Ba2GaZrTe5 (Cmc21) by r2SCAN+rVV10 → orbital-resolved DOS at EF for Ba 5d (eV⁻¹ per Ba atom) 0.082, orbital-resolved DOS at EF for Ga 4s (eV⁻¹ per Ga atom) 0.30, orbital-resolved DOS at EF for Ga 4p (eV⁻¹ per Ga atom) 0.12, orbital-resolved DOS at EF for Zr 4d (eV⁻¹ per Zr atom) 1.56, orbital-resolved DOS at EF for Te 5s (eV⁻¹ per Te atom) 0.010, orbital-resolved DOS at EF for Te 5p (eV⁻¹ per Te atom) 0.11
Li2Mg2US6 (C2/m) by r2SCAN meta-GGA → formation energy -1.5 eV per atom
(N2H6)Cl2 (Pa-3) by r2SCAN+rVV10 → me* 0.73 mₑ
PdGa2I8 (C2/m) by r2SCAN+rVV10 → formation energy -0.5 eV per atom
NiPdCu2 (P4/mmm) by r2SCAN meta-GGA → DOS at the Fermi level 0.63 per eV per atom
YBi2SbO8 (Cmmm) by r2SCAN meta-GGA (remark: metallic, and in good metals electrons carry most of the heat) → B/G 2.33, longitudinal acoustic velocity 5.74 km/s, shear sound velocity 3.00 km/s, mean acoustic wave velocity 3.35 km/s, Debye characteristic temperature 412 K, theoretical minimum κL 1.1 W/(m·K)
La7Zn3 (C2/m) by r2SCAN meta-GGA → rigidity modulus 15.6 GPa, Young's modulus 40.7 GPa, Poisson's ratio ν 0.31, volumetric mass density 6.39 g/cc, bulk modulus 34.9 GPa, universal anisotropy 0.32
Cu3HfTe4 (P-43m) by r2SCAN+rVV10 → V/N 26 Å3/atom
CaLaAuTe3 (Cmcm) by r2SCAN+rVV10 → rigidity modulus 15.9 GPa, Young's modulus 42.4 GPa, Poisson's ratio ν 0.33, volumetric mass density 6.82 g/cc, bulk modulus 41.8 GPa, universal anisotropy 1.5
C6H3ClN2O4 (P21/c) by r2SCAN+rVV10 → V/N 12 Å3/atom [experimental value: volume 12.34 Å³/atom (150 K, diffraction)]
Y5SnGe2 (I4/mcm) by r2SCAN meta-GGA → average volume of yttrium atoms by Bader partitioning 19.2 Å^3, average volume of tin atoms by Bader partitioning 46.3 Å^3, average volume of germanium atoms by Bader partitioning 33.2 Å^3
Ni2Pt2Zn3 (C2/m) by r2SCAN meta-GGA → worst-axis ρ0λ 12.1 ×10⁻¹⁶ Ω m²
yttrium dialuminide (YAl2) (P63/mmc) by r2SCAN meta-GGA → CIELAB lightness L* 82, CIELAB a* -2, CIELAB b* 3, C*ab 3
Hg5SeS4 (P3m1) by HSE06 hybrid DFT → theoretical lowest direct bandgap 0.08 eV, theoretical band-gap energy (incl. SOC) 0.00 eV
YMg2Zn2 (I4/mmm) by r2SCAN meta-GGA → nearest-neighbour Zn–Zn distance 2.41 Å, dNN(Mg–Zn) 2.76 Å, dNN(Y–Zn) 3.19 Å
Na2PdS8O26 (P21/c) by r2SCAN meta-GGA → average volume of sodium atoms by Bader partitioning 9.1 Å^3, average volume of palladium atoms by Bader partitioning 20.2 Å^3, average volume of sulfur atoms by Bader partitioning 4.0 Å^3, average volume of oxygen atoms by Bader partitioning 16.7 Å^3